We ran PBEsol+U+SOC on ScAg₂Si₂ [I4/mmm] (with the lattice vectors of EuAg₂Si₂) and found that its density of states N(E) averaged over approximately E_F ± 0.2 eV is 0.295 states/eV per atom.

We ran r2SCAN on Zr₂NbMo₅ [C2/m] and found that its density of states N(E) averaged over approximately E_F ± 0.2 eV is 0.855 states/eV per atom.

We ran GAM on Lu₂In [P6₃/mmc] (with the lattice vectors of Y₂In) and found that its density of states N(E) averaged over approximately E_F ± 0.2 eV is 1.009 states/eV per atom.

When W2SiGe [Cmmm] is calculated with HSE06, the density of states N(E) averaged over approximately E_F ± 0.2 eV is 0.539 states/eV per atom and the average Fermi velocity is 8.049 10⁵ m/s.

When CdSe (P63mc) at ambient pressure is measured, the shear modulus is 15.29 GPa (polycrystal, 295 K, from pulse-echo speeds of sound) and the Young's modulus is 50 GPa. When B1 cadmium(II) selenide (P = 0.5 GPa) is calculated with PBEsol, the density of states N(E) averaged over approximately E_F ± 0.2 eV is 0.315 states/eV per atom, the average Fermi velocity is 4.292 10⁵ m/s, the modulus of rigidity (Hill average) is 30.79 GPa, the aggregate Young's modulus Y (VRH) is 81.12 GPa, the elastic stiffness c11 is 129.0 GPa and the elastic stiffness c12 is 46.56 GPa.

When Hf3AgGa2 [P4/mmm] is calculated with HSE06, the density of states N(E) averaged over approximately E_F ± 0.2 eV is 0.561 states/eV per atom.

We ran r2SCAN+SOC on permingeatite (Cu₃SbSe₄) and found that its density of states N(E) averaged over approximately E_F ± 0.2 eV is 0.255 states/eV per atom.

When PtPd₂ [Cmcm] (uniaxial strain ε = -3% along [001]) is calculated with PBEsol, the density of states N(E) averaged over approximately E_F ± 0.2 eV is 1.861 states/eV per atom, the strain energy per atom is 3.868 meV/atom and the σ (uniaxial, tension positive) is -2.816 GPa.

When YRhCoP₂ [I4̄m2] is calculated with LDA (remark: not the ground state), the density of states N(E) averaged over approximately E_F ± 0.2 eV is 0.646 states/eV per atom and the highest spin magnetic moment among all atomic sites is 0.000 Bohr magnetons.

When Hf2GaBi3 [P-4m2] (-1.5% biaxial strain in the (001) plane) is calculated with HSE06, the density of states N(E) averaged over approximately E_F ± 0.2 eV is 0.307 states/eV per atom, the strain energy per atom is 6.601 meV/atom and the mean in-plane normal stress in the tension-positive convention is -3.041 GPa.

When Au₄PdIn [C2/m] is calculated with HSE06, the density of states N(E) averaged over approximately E_F ± 0.2 eV is 0.239 states/eV per atom.

When Y₃PtAl₃Sn₂ [P6̄2m] is calculated with optB88-vdW, the density of states N(E) averaged over approximately E_F ± 0.2 eV is 0.537 states/eV per atom.

When TiTaCoAl₅ [P4/mmm] is calculated with r2SCAN+rVV10 (remark: not the ground state), the density of states N(E) averaged over approximately E_F ± 0.2 eV is 0.484 states/eV per atom, the spin polarization ratio near the Fermi energy is -23.94 % and the highest spin magnetic moment among all atomic sites is 2.111 Bohr magnetons.

When Al4AsSe3 [I4/mmm] (on the lattice of Al4AsS3) is calculated with LDA, the density of states N(E) averaged over approximately E_F ± 0.2 eV is 0.285 states/eV per atom.

We ran WC on PdCu4Bi [F-43m] and found that its density of states N(E) averaged over approximately E_F ± 0.2 eV is 0.401 states/eV per atom.

We ran AM05 on SrZn₄Si₃ [P4/mmm] (with the lattice vectors of CaZn₄Si₃) and found that its density of states N(E) averaged over approximately E_F ± 0.2 eV is 0.208 states/eV per atom.

When Cu2ZrP2 [P-3m1] is calculated with HSE06, the density of states N(E) averaged over approximately E_F ± 0.2 eV is 0.093 states/eV per atom.

We ran r2SCAN-L on LaAuGa₆ [P4/mmm] (ε_biax = +1% in the (100) plane) and found that its density of states N(E) averaged over approximately E_F ± 0.2 eV is 0.275 states/eV per atom, its strain energy per atom is -0.969 meV/atom and its mean in-plane normal stress in the tension-positive convention is 0.882 GPa.

When Mg₂Hf₂Ti [I4/mmm] is calculated with r2SCAN+SOC, the density of states N(E) averaged over approximately E_F ± 0.2 eV is 0.657 states/eV per atom.

When TiAl (titanium monoaluminide) [P4/mmm] is calculated with LDA, the density of states N(E) averaged over approximately E_F ± 0.2 eV is 0.946 states/eV per atom.

We ran r2SCAN on La2Ge2Se [R-3m] (at 2 GPa) and found that its density of states N(E) averaged over approximately E_F ± 0.2 eV is 0.340 states/eV per atom.

When MoSi2-type Ti2Pd [I4/mmm] is calculated with LDA, the density of states N(E) averaged over approximately E_F ± 0.2 eV is 0.615 states/eV per atom, the average Fermi velocity is 4.244 10⁵ m/s, the free-carrier plasma energy averaged over all directions is 4.622 eV, the ab-plane unscreened plasma frequency is 4.840 eV, the ω_p ∥ c is 4.149 eV and the (ρλ)_avg over directions is 11.00 10⁻¹⁶ Ω m².

We ran SOGGA11 on ordered RhCd₀.₅Hg₁.₅ [Cmmm] and found that its density of states N(E) averaged over approximately E_F ± 0.2 eV is 0.401 states/eV per atom.

We ran r2SCAN on ZnPt [Pm3̄m] and found that its density of states N(E) averaged over approximately E_F ± 0.2 eV is 0.439 states/eV per atom.